First-principles data

We ran HSE06 hybrid DFT on chalcopyrite AgGaS2 (-3% biaxial strain in the (110) plane) and found that its calculated minimum direct band gap is 2.340 eV, its strain energy per atom is 12.99 meV/atom and its mean in-plane normal stress in the tension-positive convention is -3.174 GPa. When unstrained AgGaS2 (I-42d) is measured, the band gap is 2.7 eV.

When BeO (space group #87) (+4.5% biaxial strain in the (001) plane, other dimensions held) is calculated with HSE06 hybrid DFT, the calculated minimum direct band gap is 7.653 eV. In experiments on unstrained BeO (wurtzite, P63mc), the band gap is 10.6 eV.

We ran HSE06 hybrid DFT on AlBP2 (space group P3m1) (at 1.5 GPa) and found that its calculated minimum direct band gap is 2.194 eV.

When Sr2Ag2PAs (space group P-6m2) (at 1 GPa) is calculated with TM, the calculated minimum direct band gap is 0.198 eV.

When Li2GaBSe4 (space group #82) is calculated with HSE06 hybrid DFT, the calculated minimum direct band gap is 3.475 eV.

We ran HSE06 hybrid DFT on SrCa2NSb (space group #123) and found that its calculated minimum direct band gap is 0.953 eV and its hole eff. mass (directional harmonic avg.) is 0.208 m0.

We ran DD-RSH-CAM on AlB5N6 (space group #156) and found that its calculated minimum direct band gap is 7.222 eV.

When BaSrPb4Te6 (space group #12) is calculated with HISS+SOC (remark: doubtful: the step to a band edge, which was taken from another method's bands, may not hold here), the calculated minimum direct band gap is 1.186 eV.

We ran evGW0@r2SCAN on TaRuAs (space group #216) (+1.5% biaxial strain in the (111) plane) and found that its calculated minimum direct band gap is 1.214 eV.

We ran HSE06 hybrid DFT on Sr2MgSb2 (space group Cmc21) and found that its calculated minimum direct band gap is 1.677 eV.

We ran HSE06 hybrid DFT on BeTe (space group #136) and found that its calculated minimum direct band gap is 2.946 eV. As measured, BeTe (F-43m) has a smallest direct gap of 4.2 eV.

When MgLa2SnO6 (space group #148) is calculated with HISS, the calculated minimum direct band gap is 7.236 eV.